First-principles data

Q: What does B3LYP give for cubic FeS₂ (remark: of the electrons alone, at long wavelengths)?
A: The refractive index is 3.07 and the birefringence is 0.000.
In experiments on it, the refractive index is 2.6 (at 550 nm).

Q: What does r2SCANh give for powellite (CaMoO₄) (remark: of the electrons alone, at long wavelengths)?
A: The refractive index is 1.89 and the birefringence is 0.000656.
In the lab, it shows a refractive index of 1.97 (powellite, at 589 nm, anisotropic crystal) and a size of the birefringence of 0.011 (powellite, at 589 nm).

Q: What does r2SCAN0 give for montebrasite (LiAl(PO₄)(OH)) (remark: of the electrons alone, at long wavelengths)?
A: The refractive index is 1.59 and the birefringence is 0.0268.
In experiments on it, the refractive index is 1.6211 (at 589 nm, least principal value).

Q: What does PBE give for LiF (remark: of the electrons alone, at long wavelengths)?
A: The refractive index is 1.43 and the birefringence is 0.000.
Experiment gives it a refractive index of 1.392 (at 632.8 nm).

Q: What does r2SCANh give for β-GaS [P6₃/mmc] (remark: of the electrons alone, at long wavelengths)?
A: The refractive index is 2.31 and the birefringence is 0.389.
In the lab, it shows a refractive index of 2.715 (at 633 nm).

Task: estimate the r2SCAN with independent particles and r2SCAN's gap, at long wavelengths result for rock-salt AgBr (single point on the r2SCAN geometry).
Answer: refractive index 2.31 and birefringence 0.000
Experimentally, it has a refractive index of 2.2 (mid-IR optics).

Q: What does PBE give for kyawthuite (BiSbO₄) (remark: of the electrons alone, at long wavelengths)?
A: The refractive index is 2.35 and the birefringence is 0.159.

Task: estimate the RPBE result for Li2GeO3 [Cmc21] (remark: of the electrons alone, at long wavelengths).
Answer: refractive index 1.72 and birefringence 0.0502
In the lab, it shows a refractive index of 1.73 (orthorhombic, at 589 nm, single value).

Task: estimate the r2SCAN with independent particles and HSE06's gap, at 589 nm result for rutile TiO₂ (single point on the r2SCAN geometry).
Answer: refractive index 2.57 and birefringence 0.202
Measurements on it find a refractive index of 2.903 (rutile, at 589 nm, higher of two principal indices) and a size of the birefringence of 0.287 (rutile, at 589 nm).

Task: estimate the r2SCAN with independent particles and HSE06's gap, at 589 nm result for corundum-type Mg₄Ta₂O₉ [P-3c1] (single point on the r2SCAN geometry).
Answer: refractive index 1.92 and birefringence 0.0615

Task: estimate the PBE+D3 result for α-LiZnPO₄ (remark: of the electrons alone, at long wavelengths).
Answer: refractive index 1.65 and birefringence 0.0139

Q: What does HSEsol give for rutile-type MnF₂ (remark: of the electrons alone, at long wavelengths)?
A: The refractive index is 1.53 and the birefringence is 0.0265.
Experimentally, MnF2 (P42/mnm) has a refractive index of 1.476 (rutile, single crystal) and a size of the birefringence of 0.029 (at 632 nm).